Calculated properties

LiNbO3-type magnesium metastannate, at p = 5 GPa by GGA-PBEsol → enthalpy relative to the R32 phase -15.84 meV atom⁻¹
Cr3Se4 [C2/m], spins ferromagnetic by revTPSS → cell volume per atom 19.5 Å³ per atom
zirconium tin sulfide (ZrSnS₄), sheet, uniaxial strain of -1% in the sheet plane, transverse to the shortest primitive vector by MACE-MPA-0 (machine-learned potential) (remark: without LO-TO splitting) → maximum zone-center phonon frequency (no LO-TO splitting) 301 cm^-1
Bi2S3 [R-3m], +1.5% biaxial strain in the (0001) plane, other dimensions held by GW (G0W0 from PBE) → calculated Eg (direct) 1.109 eV; vs experiment: Bi2S3 (Pnma): smallest direct gap 1.7 eV (electrodeposited film)
AuGaO2 [P4mm] by DFT-LDA (remark: doubtful: it includes the strain energy of another functional's geometry) → heat of formation -0.56 eV atom⁻¹
germanium monoxide, sheet by HSE → ionization potential 6.30 eV
rhombohedral indium aluminum oxide (InAlO₃) [R3m], (101̄0)-plane biaxial strain: -2.25% by GGA-PBE → energy difference ΔE with respect to the unstrained lattice 11.11 meV atom⁻¹, mean biaxial stress (tension positive) -6.925 GPa
CGeSi4 [Imm2] by GGA-PBEsol → heat of formation 0.25 eV atom⁻¹
tetragonal NaBiSSe [I4₁md], (110)-plane biaxial strain: -0.5% by GGA-PBE → hole effective mass mh* harmonically averaged over directions 0.144 m_0, energy difference ΔE with respect to the unstrained lattice 0.324 meV atom⁻¹, mean biaxial stress (tension positive) -0.326 GPa
hexagonal AlB₂N₃ [P6₃/mcm] by HSE → calculated Eg (direct) 4.260 eV
trigonal magnesium zinc oxide (MgZn₅O₆) [P3m1], (0001)-plane biaxial strain: +1% by rigid-ion Morse (force field) → cell volume per atom 11.8 Å³ per atom
B-Ta2O5 [C2/c] by SevenNet-0 (machine-learned potential) → heat of formation -2.87 eV atom⁻¹; vs experiment: Ta2O5 (phase not stated): formation enthalpy -2090 kJ/mol (298 K)
tetragonal strontium aluminum telluride (SrAl₂Te₄) [I422] by rev-vdW-DF2 → wavenumber of the lowest-lying optical phonon at the Brillouin zone centre (negative if imaginary) 32.96 cm^-1
rocksalt zirconium nitride [Fm3̄m], +2.25% uniaxial deformation along [001] by AM05 → cell volume per atom 12.0 Å³ per atom; vs experiment: unstrained ZrN (Fm-3m): volume 11.99 Å³/atom (diffraction)
monoclinic HfNiGeSi [Pm], (001)-plane biaxial strain: -1.2% by GGA-PBE (remark: doubtful) → energy difference ΔE with respect to the unstrained lattice 2.399 meV atom⁻¹
rhombohedral ordered Ge₀.₂₅Si₀.₇₅ [R3] by SCAN → calculated bandgap 0.64 eV
orthorhombic ordered SrZr₀.₅Hf₀.₅O₃ [Amm2], at p = 4 GPa by GGA-PBE → lattice constant a 8.244 Å, lattice constant b 5.828 Å, c 5.844 Å, density 6.399 g cm⁻³, average nearest-neighbor distance 2.183 Å, shortest O–X distance (X in the first shell) 2.038 Å
orthorhombic ZrP₂S₆ [Fdd2], constrained to the TiP₂S₆ lattice by r²SCAN → average nearest-neighbor distance 2.075 Å, mean distance d_avg of the 6 nearest atoms from the Zr site 2.561 Å
SbGa2PAs2 [Imm2] by GGA-PBE → wavenumber of the lowest-lying optical phonon at the Brillouin zone centre (negative if imaginary) 42.15 cm^-1
rhombohedral GeSb₂S₄ [R3m], +3% uniaxial deformation along [112̄0] by DFT-LDA → calculated bandgap 0.00 eV
orthorhombic niobium tungsten oxide (NbWO₄) [Cmmm], at p = 2 GPa by GGA-PBEsol → cell volume per atom 11.2 Å³ per atom
GaAl5P2Sb4 [Cm], +3% uniaxial strain along [010] by GGA-PBEsol → first-shell Al bond distance (max.) 2.681 Å, average lateral strain -0.779 %
hexagonal GaB₅N₆ [P6̄2m], (112̄0)-plane biaxial strain: -2.4% by SevenNet-0+D3(BJ) (machine-learned potential) → cell volume per atom 9.9 Å³ per atom
hexagonal GaI₃O₉ [P6₃], (0001)-plane biaxial strain: +3.6%, cell clamped out of plane by GGA-PBE → energy difference ΔE with respect to the unstrained lattice 8.021 meV atom⁻¹, mean biaxial stress (tension positive) 2.449 GPa
hexagonal tungsten disilicide [P6₂22], (0001)-plane biaxial strain: +0.8% by HSEsol → calculated bandgap 0.45 eV; vs experiment: WSi2 (hexagonal, P6222): band gap 0.4 eV (film, thermal gap from intrinsic region above 800 K, metastable phase, sheet resistivity vs temperature)
wurtzite AlP [P63mc] by HSE06@PBE → calculated bandgap 2.68 eV; vs experiment: AlP (F-43m): band gap 2.45 eV (300 K, indirect absorption edge)
rhombohedral lithium iron tin germanide (LiFe₆SnGe₃) [R3m], (0001)-plane biaxial strain: -0.8% by SevenNet-l3i5 (machine-learned potential) → energy difference ΔE with respect to the unstrained lattice 0.956 meV atom⁻¹, mean biaxial stress (tension positive) -1.439 GPa
monoclinic Lu₄Ag₂LiCuS₈ [Cm] by PET-MAD-S 1.6 (machine-learned potential) → cell volume per atom 21.2 Å³ per atom
cuprite (cuprous oxide), +2% uniaxial deformation along [111] by PET-OMat-S (machine-learned potential) → cell volume per atom 13.1 Å³ per atom; vs experiment: unstrained Cu2O (Pn-3m): volume 12.96 Å³/atom (diffraction)
D022 titanium trialuminide by SevenNet-0 (machine-learned potential) → cell volume per atom 16.0 Å³ per atom
rhombohedral antimony [R3̄m], relaxed from P21/m by PBE+D3(BJ) (remark: doubtful) → DOS within ~0.4 eV of EF 0.424 states/eV per atom, structural energy difference relative to the Pm3̄m form 9.43 meV atom⁻¹
hexagonal tantalum tungsten boride (TaW₂B₆) [P6/mmm] by DFT-LDA → DOS within ~0.2 eV of EF 0.455 states/eV per atom